GGA-PBE predicts that Sr₂SnS₄ in Ama2, No. 40 has an a of 10.11 Å, a b of 10.51 Å, a unit-cell parameter c of 7.312 Å, a density ρ of 3.611 g/cm3 and an avg. NN distance r_NN of 2.568 Å. As measured, it has a = 9.977, b = 10.311, c = 7.243 Å (diffraction, on the paper's own axes). As measured, Sr2SnS4 (orthorhombic) has a density of 3.76 g/cm³ (calculated from X-ray cell).
LDA predicts that InGaO₃ II has a volume of 11.3 A^3/atom. Experiment gives InGaO3 (P63/mmc) a volume of 11.42 Å³/atom (diffraction).
GGA-PBE predicts that WNbCo₆ in P6̄m2, No. 187 (P = 20 GPa) has a volume of 11.0 A^3/atom.
PET-OMAD-S (machine-learned potential) predicts that InAlN₂ in P3m1, No. 156 has a volume of 12.9 A^3/atom.
GGA-PBEsol gives TaVO₅ in P2₁/m, No. 11 ((010)-plane biaxial strain: +1.5%) (remark: doubtful) an electron effective mass m* of 2.19 m₀.
GGA-PBE predicts that MnNi in R3̄m, No. 166 (remark: doubtful) has a DOS within ~0.2 eV of E_F of 1.634 states/eV per atom and an average Fermi velocity of 2.791 10⁵ m/s.
PBE+D3(BJ) predicts that SnPtS₄ in P2/m, No. 10 ((001)-plane biaxial strain: +2%) has an electron effective mass m* of 0.56 m₀.
r²SCAN predicts that GaSc₃O₆ in R3̄, No. 148 (P = 12 GPa) has a volume of 10.8 A^3/atom.
PET-OMAD-S (machine-learned potential) predicts that Ge₆SSe₃Te₂ in Pm, No. 6 (remark: without LO-TO splitting) has a highest Γ-point phonon frequency of 221 1/cm.
GFN1-xTB (tight binding) predicts that rutile TiO2 in P42/mnm (+1% uniaxial strain along [100]) has a volume of 9.3 A^3/atom. When unstrained TiO2 (P42/mnm) is measured, the volume is 10.39 Å³/atom (300 K, diffraction).
GGA-PBEsol gives TaTiSi₂ in P2₁/m, No. 11 (remark: doubtful: it includes the strain energy of another functional's geometry) a heat of formation of -0.68 eV per atom.
GGA-PBE gives TaNbC₂ in P6̄m2, No. 187 ((101̄0)-plane biaxial strain: +1.2%) a volume of 11.7 A^3/atom.